Computed values

PET-OMat-S (machine-learned potential) predicts that monoclinic Pt3PdGe4 (No. 6) (remark: without LO-TO splitting) has a top zone-centre optical mode of 237 cm⁻¹. PBE predicts that tetragonal Pd4Ba2PGe3 (No. 99) has a formation enthalpy of -0.64 eV/atom. PBE gives monoclinic HfSiC2 (No. 6) (remark: doubtful: the gap is so narrow that the bands may be inverted) a directionally averaged hole effective mass (harmonic mean) of 2.269 m_e. PET-OMat-S (machine-learned potential) gives tetragonal Ni2LaAs2 (No. 139) a volume per atom of 17.4 Å^3/atom. r2SCAN predicts that rhombohedral Mg2SeTe (No. 160) has a density ρ of 3.545 g/cm³, an average nearest-neighbour interatomic distance of 2.634 Å, a unit-cell edge length a of 4.384 Å, a lattice parameter c of 21.55 Å and an average nearest-neighbor distance at the 4-coordinate Mg site of 2.691 Å. PET-OMat-S (machine-learned potential) predicts that Mo3SiC4 (P-43m) has a formation enthalpy of 0.42 eV/atom. r2SCAN gives rhombohedral W2Ta5C7 (No. 166) (at p = 5 GPa) a volume change of -1.382 %. SevenNet-l3i5 (machine-learned potential) gives trigonal Al2InSb3 (No. 156) an arithmetic mean of the Voigt and Reuss shear moduli of 15.30 GPa, a modulus of elasticity (Hill average) of 40.93 GPa, an elastic stiffness c11 of 66.60 GPa, an elastic stiffness c12 of 32.84 GPa, an elastic stiffness c13 of 28.31 GPa and an elastic stiffness c33 of 65.73 GPa. r2SCAN+D4 gives orthorhombic ZnCd2CaO4 (No. 38) a me* of 0.20 m_e. PBE+D3(BJ) predicts that monoclinic Sb4SSeTe4 (No. 12) (at p = 4 GPa) has a unit-cell edge length a of 18.86 Å, a cell length b of 4.072 Å, a lattice parameter c of 7.046 Å, a density ρ of 6.855 g/cm³, an average nearest-neighbour interatomic distance of 2.895 Å and an average nearest-neighbor distance at the 6-coordinate Sb site of 2.911 Å. PET-OMat-S (machine-learned potential) gives trigonal Mg6Cd2S5Se3 (No. 156) a lowest optical-branch frequency at the BZ center (negative for an imaginary mode) of 24.78 cm⁻¹. optB88-vdW predicts that cubic CuAl (No. 221) has a volume per atom of 13.4 Å^3/atom. Experiment gives CuAl (C2/m) a volume of 14.03 Å³/atom (diffraction). LAK predicts that tetragonal SnZnO2 (No. 107) has a directionally averaged hole effective mass (harmonic mean) of 0.548 m_e. SevenNet-0 (machine-learned potential) predicts that Sn2ZrTiO6 (Amm2) (+1.5% biaxial strain in the (001) plane) has a volume per atom of 14.6 Å^3/atom. PBEsol gives antifluorite Be2C a lowest optical-branch frequency at the BZ center (negative for an imaginary mode) of 652.9 cm⁻¹, a one-third of the trace of the high-frequency dielectric tensor of 7.003, a zero-frequency electronic refractive index (directional average) of 2.646 and a birefringence (ne − no) of 0.000. Experimentally, Be2C (Fm-3m) has a refractive index of 2.635. PBEsol gives trigonal AlScIn4N6 (No. 156) (at p = 15 GPa) a lowest optical-branch frequency at the BZ center (negative for an imaginary mode) of 42.87 cm⁻¹.